DFT results

calcite-type AlBO3 in R-3c by WC -> volume 8 Å³/atom; vs experiment: volume 7.91 Å³/atom (diffraction)
hexagonal W3Nb2C2N3 in P-6m2 by RPBE (remark: doubtful: it includes the strain energy of another functional's geometry) -> ΔE_f -0.4 eV/atom
orthorhombic SnInAg5Sb in Pmm2, (001) in-plane biaxial strain of +1.5% by PW91 -> volume 21 Å³/atom
Hg2WO4, sheet by DFT (r2SCAN) -> ionization energy 6.6 eV
hexagonal Sn3Ge3N8 in P-6, uniaxially strained by +2% along [1-100], zero transverse strain by DFT (PBEsol) (remark: doubtful) -> directionally averaged hole effective mass (harmonic mean) 1.639 m_0
Sc2BiAlO6 in R3 by DFT (PBEsol) -> electron band mass 0.94 m_0
B2 AlRu in Pm-3m by AM05 -> C44 142.9 GPa, Voigt-Reuss-Hill Poisson ratio ν_VRH 0.274, polycrystalline longitudinal sound velocity 6.868 km s⁻¹, polycrystalline shear wave velocity 3.834 km s⁻¹, θ_D from the mean sound velocity 538.3 K; vs experiment: Poisson's ratio 0.28 (polycrystal, experimental column of Table 8)
VCo2PtSi2 in P21/m by DFT (PBE) (remark: doubtful: it includes the strain energy of another functional's geometry) -> ΔE_f -0.5 eV/atom
CoO2, two-dimensional structure, uniaxial strain ε_yy = +1.6%, y in-plane and ⊥ shortest lattice vector by DFT (PBEsol) -> vacuum work function 7.6 eV
PtS in P42/mmc, -1.5% biaxial strain in the (100) plane by DFT (PBEsol) (remark: without LO-TO splitting) -> maximum zone-center phonon frequency (no LO-TO splitting) 494 1/cm
rhombohedral Nb2Li16N8O in R-3, (0001) in-plane biaxial strain of -1.6% by DFT (PBE) (remark: doubtful) -> directionally averaged hole effective mass (harmonic mean) 2.886 m_0
Li2ClBr in P3m1, +1% biaxial strain in the (0001) plane by DFT (r2SCAN) -> E(ε) − E(0) 0.527 meV/atom, mean in-plane normal stress in the tension-positive convention 0.362 GPa
trigonal ReWS3Se in P3m1 by DFT (PBE) (remark: doubtful: it includes the strain energy of another functional's geometry) -> ΔE_f -0.5 eV/atom
YTe2I2, sheet by hybrid DFT (HSE06) -> theoretical minimum direct band gap 1.828 eV
hexagonal SiGe in P6_3/mmc by DFT (PBE) -> B_0 71 GPa
trigonal Hg3SSeTe in P3m1 by SevenNet-0 (machine-learned potential) -> modulus of rigidity (Hill average) 8.35 GPa, Young's modulus E in the Hill approximation 23.37 GPa, C11 50.52 GPa, C12 31.12 GPa, C13 30.86 GPa, C33 62.29 GPa